DFT results

r2SCAN+D3(BJ) predicts that LuAgSSe [No. 166] (-1.5% biaxial strain parallel to (11-20)) has a V/N of 22 Å3/atom.

MACE-MPA-0 (machine-learned potential) predicts that Y2NiN2 [I4/mmm] has a V/N of 14 Å3/atom.

EAM (force field) gives Ti2AgAl3 [No. 65] (-1.5% biaxial strain parallel to (010)) (remark: doubtful: it relaxed to a cell whose proportions differ from the given one's by over 8%) a V/N of 17 Å3/atom.

SCAN+rVV10 gives Pb2MgI6 [No. 162] a V/N of 40 Å3/atom.

r2SCAN+D3(BJ)-ATM gives PdAg5 [No. 65] (+2.4% biaxial strain parallel to (100)) a V/N of 17 Å3/atom.

TM gives In4NP2As [P3m1] a V/N of 23 Å3/atom.

r2SCAN+SOC predicts that ZrGeSb [P4/nmm] has a V/N of 21 Å3/atom.

BEEF-vdW gives Ti3CoRh2 [P4/mmm] a V/N of 15 Å3/atom.

r2SCAN+SOC gives BaZn2Pb3S6 [No. 12] a V/N of 26 Å3/atom.

SevenNet-0 (machine-learned potential) predicts that BaRuIn3 [Pm-3m] has a V/N of 29 Å3/atom.

r2SCAN+D3(BJ)-ATM gives chalcopyrite CuGaSe2 (+1.6% strain applied along the [100] axis) a V/N of 22 Å3/atom. As measured, unstrained CuGaSe2 (I-42d) has a volume of 21.76 Å³/atom (293 K, diffraction).

SevenNet-l3i5 (machine-learned potential) predicts that SnTaNbO6 [Cm] (+1% biaxial strain in the (001) plane) has a V/N of 15 Å3/atom.

DFT (r2SCAN) gives Ba2Ca8ZnCd [No. 139] a V/N of 40 Å3/atom.

MACE-MPA-0 (machine-learned potential) predicts that Mo2Ag2Cu [No. 107] (+0.8% strain applied along the [001] axis) has a V/N of 16 Å3/atom.

DFT (LDA) gives ordered Sn0.25Ge0.75O [No. 6] a V/N of 15 Å3/atom.

DFT (r2SCAN) predicts that CuCdAlS3 [No. 8] (+2% biaxial strain parallel to (001)) has a V/N of 21 Å3/atom.

DFT (LDA) predicts that TaW3Nb2 [No. 35] has a V/N of 16 Å3/atom.

DFT (r2SCAN) gives Al [No. 191] a V/N of 16 Å3/atom. Experimentally, Al (Fm-3m) has a volume of 16.41 Å³/atom (diffraction).

HSEsol gives KAuS3 [No. 15] a V/N of 27 Å3/atom.

DFT (PBEsol) gives rock-salt NaBr [No. 225] a V/N of 26 Å3/atom. When it is measured, the volume is 26.64 Å³/atom (diffraction).

PET-OMat-S (machine-learned potential) predicts that Ga2AlPAs2 [No. 119] has a V/N of 23 Å3/atom.

hybrid DFT (HSE06) predicts that Cd2HgSeTe2 [No. 1] has a V/N of 33 Å3/atom.

GFN1-xTB (tight binding) predicts that Al4NPAs2 [No. 111] (+2% biaxial strain parallel to (001)) has a V/N of 19 Å3/atom.

SevenNet-l3i5 (machine-learned potential) gives CsRbOsO2F4 [No. 8] a V/N of 19 Å3/atom.

BEEF-vdW gives As4Se3 [No. 166] (+1.5% strain applied along the [1-100] axis) a V/N of 25 Å3/atom.

AM05 predicts that AuGeAs2 [No. 12] has a V/N of 20 Å3/atom.

DFT (PBEsol) gives Cu2Ag2In [No. 8] a V/N of 15 Å3/atom.

PET-OMat-S+D3(BJ) (machine-learned potential) predicts that Mg2V2I3Br5 [Cm] (remark: not the ground state) has a V/N of 28 Å3/atom.

PET-MAD-S 1.6 (machine-learned potential) predicts that MgLiAgTiSe4 [No. 82] has a V/N of 25 Å3/atom.

DFT (PBEsol) gives LiO [C2/m] a V/N of 9 Å3/atom. When LiO (P63/mmc) is measured, the volume is 8.37 Å³/atom (diffraction).

PET-MAD-S 1.6 (machine-learned potential) gives TaRhPt [No. 194] a V/N of 16 Å3/atom.

r2SCAN+rVV10 predicts that GeBi2STe3 [R3m] has a V/N of 31 Å3/atom.